1. face-centered cubic iridium: DFT-PBE volume 14.5 Å³ per atom; vs experiment: volume = 14.15 Å³/atom (diffraction)